Compound  Space group  Case  measured  Method  Remark  Result
inverse perovskite Ba3SiO  -  (001) slab, 14.8 Å film  -  HSE06  -  electron affinity 1.28 eV
B2 cobalt monoaluminide  Pm-3m, no. 221  substitutional W on the Al site (W_Al), 1 in 16  -  r2SCAN+rVV10  -  density of states within about 0.4 eV of the Fermi level 0.416 states/eV per atom; spin polarisation near the Fermi level 52.16 %; net spin moment of the cell 5.446 μB; largest spin moment on one atom 0.536 μB
V-Fe-Al compound V4Fe5Al  P4/mmm, no. 123  (110) slab, 8.0 Å film  -  r2SCAN+rVV10  doubtful  density of states within about 0.2 eV of the Fermi level 0.866 states/eV per atom; spin polarisation near the Fermi level -15.31 %; largest spin moment on one atom 2.645 μB
M'-yttrium orthotantalate  -  -  band gap = 5.1 eV (powder, absorption edge and luminescence excitation)  DD-RSH-CAM  -  calculated widest gap near the Fermi level 6.938 eV; calculated gap between filled and empty levels 6.938 eV
Sc-Zn-In compound Sc6ZnIn  P4/mmm, no. 123  neutral missing Sc atom (v_Sc) (next to 4 In and 8 Sc), 32-atom cell, from the pure elements  -  r2SCAN  -  defect formation energy 1.37 eV
Ti-Ta-Ru-Al compound TiTa2Ru5Al2  P4/mmm, no. 123  (110) slab, 8.7 Å film  -  HISS  -  density of states within about 0.2 eV of the Fermi level 0.446 states/eV per atom
LaNbSi3  P63/mmc  neutral Nb vacancy, 30-atom cell, from the pure elements  -  SCAN+rVV10  doubtful: it includes the strain energy of another functional's geometry  defect formation energy 3.36 eV
Ni3Sn-type Ti3In  -  substitutional Al on the Ti site (Al_Ti), 1 in 18  -  r2SCAN  -  substitution energy -0.20 eV
lanthanum copper aluminum silicide (LaCuAlSi2)  I-4m2, no. 119  (100) slab, 4.1 Å film  -  HSE06  -  work function 3.86 eV
chalcopyrite magnesium silicon arsenide  -  substitutional Au on the Si site (Au_Si), 25% Au  undoped MgSiAs2 (I-42d): band gap = 1.83 eV  PBEsol  -  calculated widest gap near the Fermi level 0.233 eV; calculated gap between filled and empty levels 0.000 eV
ordered Hf0.5Ti0.5S2  P21, no. 4  (100) slab, 11.6 Å film  -  TASK  -  calculated band gap 1.07 eV
magnesium silver fluoride (Mg2AgF5)  Cmcm, no. 63  -  -  LDA  -  calculated band gap 1.99 eV